Crystal	Space group	Case	observed	Functional	Remark	Volume [Å³ per atom]
TaAgCo4	F-43m	-	-	r²SCAN	doubtful	12.8
PdZn2	P-3m1	-	-	r²SCAN	-	14.4
AuAg2	C2/m	-1.5% biaxial strain in the (001) plane	-	CHGNet 0.3.0 (machine-learned potential)	-	17.8
MgNb2Ru3	P4/mmm	-	-	GGA-PBEsol	-	15.4
Pb5Se4Te	R-3m	-1% biaxial strain in the (0001) plane	-	HSE	-	30.1
Zr3Sb	Pmmn	-	-	PET-MAD-S 1.6 (machine-learned potential)	-	22.3
L10 CoPd	-	-	-	r²SCAN	-	13.1
Mg3Sc2Rh	P4/mmm	-	-	MACE-MPA-0 (machine-learned potential)	-	21.3
NiAu2Zn3	P4/mmm	-	-	HSE	-	14.6
In2GaAl2As5	I-4m2	-	-	r²SCAN	-	25.0
Co2Si (dicobalt silicide)	Fm-3m	+1% biaxial strain in the (001) plane	unstrained Co2Si (Pnma): volume 10.89 Å³/atom (diffraction)	GGA-PBEsol	-	11.9
Cs4BaSr3Bi4	I-42m	+0.8% biaxial strain in the (001) plane	-	GGA-PBEsol	-	49.9
AlTiSiN	P63mc	-	-	r²SCAN	-	12.0
Zr3HfTi2Ge2Si	Amm2	-	-	HSE	-	18.4
Ca2SnO4 (calcium orthostannate)	Pbam	-	volume 13.02 Å³/atom (diffraction)	rigid-ion Morse (force field)	-	13.2
Rb2SnH6	Fm-3m	-	-	PET-OMat-S (machine-learned potential)	-	18.2
HgZn7S8	P3m1	-	-	Stillinger-Weber (force field)	-	20.4
full-Heusler TaFe2Al	Fm-3m	-	-	WC	-	12.6
Sr2Zn4InGaGe2	Amm2	-	-	GGA-PBEsol	-	20.5
NaAgC2	P4/mmm	-	-	GGA-PBEsol	-	18.2
Ca2Ir2ZnSi	P4mm	-	-	r²SCAN	-	20.6
Au2AgSi	R-3m	-	-	MACE-MPA-0 (machine-learned potential)	doubtful: it relaxed to a cell whose proportions differ from the given one's by over 8%	17.9
CuPb2P3	Imm2	-	-	r²SCAN	-	24.5
Fr2Tl2IBr3	Pm	-	-	HSE	-	47.1